DFT results

compound, symmetry, system, theory, remark, result, observed
Be2ZnCd2SSe4, "Cc, No. 9", P1 order with 58% unlike pairs, HSE, -, E_form -0.80 eV atom⁻¹, -
C4H5N3O2, "P1, No. 1", -, LDA, -, calculated E_gap 2.30 eV, -
Cs4Ca2Cl4IBr3, Amm2, +1% uniaxial strain along [010], HSE, -, cell volume per atom 39.7 Å³/atom, -
CrTiF6, "R-3, No. 148", -, HSE, -, total magnetic moment per atom 0.50 μ_B/atom, -
C4S6, "P21/c, No. 14", -, rVV10, -, CBM effective mass 1.17 m_e, -
SrSbVO5, "P-1, No. 2", -3% biaxial strain in the (100) plane, HSE, -, cell volume per atom 15.5 Å³/atom, -
Pb7S3Se3Te, "R3m, No. 160", "+2% biaxial strain in the (0001) plane, other dimensions held", GGA-PBEsol, -, calculated minimum direct band gap 0.353 eV, -
Hf3Zr3AgSb2, P-62m, -, GGA-PBEsol, -, N(E) within ~0.2 eV of EF 0.662 states/eV per atom, -
SnPtO4, "Cmmm, No. 65", "+1.5% biaxial strain in the (100) plane, other dimensions held", r²SCAN, -, "E_strained − E_unstrained 9.720 meV per atom; average in-plane normal stress (+ tensile, − compressive) 8.647 GPa", -
C4H24Cl2N8NiO8S4, "P-1, No. 2", -, GGA-PBEsol, -, calculated E_gap 1.48 eV, -
Ag5Co2S4Br, "I4mm, No. 107", on the lattice of Na5Co2S4Br, HSE, -, total magnetic moment per atom 0.00 μ_B/atom, -
Pb3SnZn2Te6, "P3m1, No. 156", -, HSE, doubtful: it includes the strain energy of another functional's geometry, E_form -0.33 eV atom⁻¹, -
SrMg3PbN4, "P1, No. 1", Cm order with 36% unlike pairs, GGA-PBEsol, doubtful: it relaxed to a cell whose proportions differ from the given one's by over 8%, cell volume per atom 14.6 Å³/atom, -
Ni12AlP3, "P4/mmm, No. 123", -, vdW-DF-C09, -, N(E) within ~0.4 eV of EF 0.753 states/eV per atom, -
Cd2Sn2PSb3, "C2, No. 5", +1.2% biaxial strain in the (001) plane, GGA-PBEsol, -, cell volume per atom 32.1 Å³/atom, -
anticotunnite Mg2Si, -, at 8 GPa, HSE, -, calculated E_gap 0.00 eV, Mg2Si (Fm-3m) at ambient pressure: band gap 0.77 eV (extrapolated to 0 K)